DFT results

InGaN2 (I-42d, no. 122)
functional: PBEsol
atomic volume: 13.2 Å³/atom

TiIrCoIn (F-43m, no. 216), constrained to the ScIrCoIn lattice
functional: PBEsol
net spin moment: 0.26 μB per atom

Cd2Al2Se3Te2 (P-3m1)
functional: r2SCAN+D3(BJ)
remark: doubtful: two programs disagree under rVV10
directionally averaged hole effective mass (harmonic mean): 0.692 m₀

Mg2Ge2PBiAs2 (C2)
functional: vdW-DF-cx
atomic volume: 26.7 Å³/atom

TiAg2Au (Fmmm, no. 69)
functional: EAM (force field)
atomic volume: 17.3 Å³/atom

perovskite potassium metatantalate
functional: PBEsol
theoretical minimum direct energy gap: 2.747 eV
experiment: smallest direct gap = 4.35 eV (single crystal, spectroscopic ellipsometry)

CdZn2SeS2 (Cc, no. 9)
functional: HSE06
formation energy: -0.87 eV per atom

Cd5ZnTe6 (P3m1, no. 156)
functional: GW (G0W0 from r2SCAN)
theoretical minimum direct energy gap: 1.662 eV